DFT results

Formula  Space group  Case  lab value  Method  Remark  Result
MgMn₂O₄ (magnesium manganite)  Fd3̄m  -  -  LDA  -  N(E) within ~0.4 eV of E_F 0.541 states/eV per atom; spin polarization near the Fermi level -93.44 %; maximum local spin moment 1.920 μ_B
GeBi₂Sb₂Te₇  P3̄m1  +3% (0001) biaxial strain, out-of-plane dimension fixed  -  rev-vdW-DF2  -  computed E_g^dir 0.286 eV
Hf₂SiGeO₈  I4̄  -  -  MACE-MPA-0+D3(BJ) (machine-learned potential)  -  lowest optical phonon frequency at Γ (imaginary shown as negative) 134.7 1/cm
VCoSi  F4̄3m  -  VCoSi (Pnma): volume = 12.23 Å³/atom (293 K, diffraction)  r²SCAN  -  mean atomic volume 13.0 Å³/atom
CsVMo₂O₈  P3̄m1  at p = 8 GPa  -  PBE+U  -  magnetization M 0.17 μB/atom
HfWFe₂  P4/mmm  -  -  SevenNet-l3i5 (machine-learned potential)  without LO-TO splitting  highest phonon wavenumber at q = 0 (without LO–TO splitting) 214 1/cm
SrPbSnTiO₆  I4̄  -0.75% (100) biaxial strain  -  LDA  -  mean atomic volume 12.1 Å³/atom
GaSbP₂  Ima2  -  -  GGA-PBEsol  -  mean atomic volume 21.9 Å³/atom
In₂GaAlO₆  Cm  -  -  GGA-PBE  -  computed bandgap 1.44 eV
TiN (titanium nitride)  -  -  -  GGA-PBE  -  N(E) within ~0.2 eV of E_F 0.428 states/eV per atom; avg. Fermi velocity v_F 6.972 10⁵ m/s
TaMoS3Te  P3m1  -  -  rev-vdW-DF2  -  mean atomic volume 20.7 Å³/atom
Y₂WO₆ (yttrium oxytungstate)  Cmce  -  Y2WO6 (P2/c): formation enthalpy = -2929 kJ/mol  GGA-PBEsol  -  formation energy per atom -3.00 eV per atom
SnSi₂O₆  C222  -  -  GGA-PBEsol  -  formation energy per atom -2.14 eV per atom
Pb5C3Ge2  P3m1  at 4.5 GPa  -  rev-vdW-DF2  -  lattice parameter a 3.624 Å; lattice parameter c 19.14 Å; ρ_calc 9.286 g/cm^3; mean nearest-neighbor separation 2.440 Å; shortest center-to-vertex distance in the Pb coordination polyhedron 2.244 Å; longest Pb bond length in the first coordination shell 2.963 Å
In₃Ga₃S₂Se₄  Cm  under uniaxial strain of -3% in the [100] direction, other dimensions fixed  -  LDA  -  computed bandgap 0.39 eV
ScIn₂GaO₆  R3  +3% (101̄0) biaxial strain  -  GGA-PBEsol  -  mean biaxial stress (tension positive) 7.397 GPa